{"compound": "HgAgOF", "space_group": "Cmcm", "method": "r²SCAN+rVV10", "V/N [Å³ per atom]": 15.9}
{"compound": "T′-PdLa2O4", "method": "r2SCAN", "calculated bandgap energy [eV]": 0.00}
{"compound": "Pt3Na2P", "space_group": "R-3m", "method": "r2SCAN", "formation energy from the elements [eV per atom]": -0.59}
{"compound": "TlSn30TcSe32", "space_group": "P1", "method": "r²SCAN+rVV10", "maximum atomic magnetic moment μ_max [μB]": 2.64, "μ0M [T]": 0.00, "energy of the lowest non-ferromagnetic order relative to the ferromagnetic state [meV per magnetic atom]": -5}
{"compound": "ZnY3PO3F2", "space_group": "P4/nmm", "method": "r2SCAN", "density ρ [g/cm^3]": 5.13, "formation energy ΔEcp relative to the most competing phases [meV per atom]": 26, "E_coh [eV per atom]": 6.09}
{"compound": "OsNbTi4 (21-1) surface", "space_group": "C2/m", "method": "r2SCAN", "WF [eV]": 3.58}
{"compound": "Ga2ZnZr (111) surface", "space_group": "P4_2/mmc", "method": "r2SCAN", "WF [eV]": 4.14}
{"compound": "Ta2NbW4Re2", "space_group": "I4/mmm", "method": "r2SCAN", "V/N [Å³ per atom]": 16.2}
{"compound": "Pt4Zr3As4", "space_group": "P-43m", "method": "r2SCAN", "total magnetic moment per atom [μB/atom]": 0.00}
{"compound": "BeSr3O4", "space_group": "R-3c", "method": "r²SCAN+rVV10", "formation energy from the elements [eV per atom]": -3.04}
{"compound": "PtCa3", "space_group": "P6_3/mmc", "method": "r2SCAN", "density ρ [g/cm^3]": 4.62, "formation energy ΔEcp relative to the most competing phases [meV per atom]": 158, "E_coh [eV per atom]": 3.47, "N(EF) [per eV per atom]": 0.91}
{"compound": "pyrite-type CoTe2", "method": "r²SCAN+rVV10", "formation energy from the elements [eV per atom]": -0.18, "measured": "CoTe2 (Pnnm): formation enthalpy -19.5 kcal/mol (measured at 603-723 K, corrected to 298 K with estimated heat capacity change, emf cell)"}
{"compound": "YCaSi2Te6 (210) surface", "space_group": "P2_1", "method": "r²SCAN+rVV10", "remark": "perhaps lowered by a distortion", "γ_surf [J/m^2]": 0.38}
{"compound": "GaAlB2O6", "space_group": "R-3", "method": "r²SCANh", "V/N [Å³ per atom]": 8.2}
{"compound": "Ni2Co2Li", "space_group": "I4/mmm", "method": "r2SCAN", "formation energy from the elements [eV per atom]": 0.06}
{"compound": "LiCrF6", "space_group": "P-1", "system": "(01-1) surface", "method": "r²SCAN+U+rVV10", "γ_surf [J/m^2]": 0.18}
{"compound": "HfTmN2", "space_group": "R-3m", "method": "r2SCAN", "formation energy from the elements [eV per atom]": -2.07}
{"compound": "Ni2Mg5CaO8 (001) surface", "space_group": "I4/mmm", "system": "atoms: as cut, against: Si", "method": "r²SCAN+U+rVV10", "remark": "from the mean of two faces 0.6 eV apart", "IE (semilocal DFT) [eV]": 4.95, "electron affinity χ from a semilocal functional [eV]": 1.34, "semilocal conduction band offset relative to Si [eV]": 3.23, "hole injection barrier from silicon without a hybrid functional [eV]": -0.35, "minimum band offset relative to Si (semilocal DFT) [eV]": -0.35}
{"compound": "Rh5AgSn2", "space_group": "I41/amd", "method": "r2SCAN", "density ρ [g/cm^3]": 11.48, "E_coh [eV per atom]": 4.81, "N(EF) [per eV per atom]": 0.593}
{"compound": "AgBiS2", "space_group": "C2/c", "method": "a fit to the RPA's screening (on r²SCAN's bands)", "screening wavenumber [Å⁻¹]": 1.27}
{"compound": "Ir2MgBa2", "space_group": "C2/m", "method": "r²SCAN+rVV10", "K0 [GPa]": 48}
{"compound": "Sn3ZrO8 (041) surface", "space_group": "Pmn2_1", "method": "r2SCAN", "γ_surf [J/m^2]": 1.34}
{"compound": "NaBa5As2O", "space_group": "I4/mcm", "system": "face: (0 0 1)", "method": "r²SCAN+rVV10, with faces that a learned potential relaxed and DFT didn't", "formation energy of a 5 nm nanoparticle from MLIP-relaxed slabs (no DFT relaxation) [eV per atom]": -1.193}
{"compound": "W7ZrCa23PoO48", "space_group": "P-1", "method": "r²SCANh", "V/N [Å³ per atom]": 12.9}
{"compound": "CdHSF", "space_group": "Pmn2_1", "method": "r²SCAN+rVV10", "total magnetic moment per atom [μB/atom]": 0.00}
{"compound": "RbAu(OH)4", "space_group": "Amm2", "method": "r2SCAN", "calculated minimum direct band gap [eV]": 2.85}
{"compound": "CuNiVO4", "space_group": "Cmcm", "method": "r²SCAN+U", "density ρ [g/cm^3]": 5.24, "formation energy ΔEcp relative to the most competing phases [meV per atom]": 24}
{"compound": "In6Cs2Ge3Te14", "space_group": "P-3m1", "method": "r²SCAN+rVV10", "K0 [GPa]": 19}
{"compound": "BiTlS2", "space_group": "P6_3/mmc", "system": "neutral vacancy on the bismuth sublattice (V_Bi)", "method": "r2SCAN", "total magnetic moment change ΔM upon vacancy formation [μB]": 0.00}
{"compound": "orthorhombic Ca3AsN", "method": "r2SCAN", "V/N [Å³ per atom]": 21.3, "measured": "volume 21.59 Å³/atom (diffraction)"}
{"compound": "InBe2CuTe4", "space_group": "I-42m", "method": "HSE06+D3", "calculated bandgap energy [eV]": 1.48}
{"compound": "Ru3Rh", "space_group": "Amm2", "system": "(001) surface", "method": "r2SCAN", "γ_surf [J/m^2]": 3.06}